DFT results

With PW91, we obtain for tetragonal NiFe in P4mm a net magnetization of 1.59 μB per atom. When Fe0.5Ni0.5 (alloy, Fm-3m) is measured, the saturation moment per atom is 1.69 μB (experimental value quoted from Swartzendruber et al.).
With HSE06@PBE, we obtain for trigonal MoSeTe in P3̄m1 (+1% biaxial strain in the (0001) plane) a calculated VBM–CBM gap of 0.75 eV.
With PBE, we obtain for Pb2HfTiO6 in I4/m (+0.8% biaxial strain in the (001) plane) an E(ε) − E(0) of 1.441 meV atom⁻¹ and a mean in-plane stress (negative in compression) of 2.188 GPa.
With PBE, we obtain for monoclinic ZrSi₂N₄ in Pm (-2% uniaxial strain along [100]) a distance from Si to its farthest first-shell neighbor of 1.853 Å and an average lateral strain of 0.437 %.
Calculations on monoclinic AuAl in P2₁/m with PBE+D4 (remark: doubtful: it includes the strain energy of another functional's geometry) yield a formation enthalpy of -0.37 eV per atom. As measured, AuAl (β) has a formation enthalpy of -77.4 kJ/mol.
Calculations on tetragonal CoCuAl₂ in P4/mmm with SevenNet-0 (machine-learned potential) (remark: without LO-TO splitting) yield a highest Γ-point phonon frequency of 311 cm^-1.
Calculations on triclinic H₂SeO₃ in P1 with r²SCAN+D3(BJ) yield a volume per atom of 10.6 Å3/atom.
With optB86b-vdW, we obtain for orthorhombic In₂AlPAs₂ in Imm2 (+3% shear strain between [010] and [001]) a harmonic average of the effective mass of holes over crystal directions of 0.108 m_e.
Calculations on cubic Mo₆CoIr in Pm3̄ (+1.5% biaxial strain in the (111) plane) with PET-OMat-S (machine-learned potential) yield an E(ε) − E(0) of 6.937 meV atom⁻¹ and a mean in-plane stress (negative in compression) of 4.737 GPa.
Calculations on cubic perovskite BaTiO₃ (+3% biaxial strain in the (001) plane, other dimensions held) with rigid-ion Morse (force field) yield an E(ε) − E(0) of 23.24 meV atom⁻¹ and a mean in-plane stress (negative in compression) of 8.925 GPa.
Calculations on hexagonal MgSiN₂ in P6̄m2 with PET-OMAD-S (machine-learned potential) (remark: doubtful: it includes the strain energy of another functional's geometry) yield a formation enthalpy of 0.38 eV per atom.
Calculations on tetragonal Gd₂MnIn₂Ga₆ in P4/mmm with PBE+U yield a largest single-site spin moment (m_max) of 6.920 Bohr magnetons.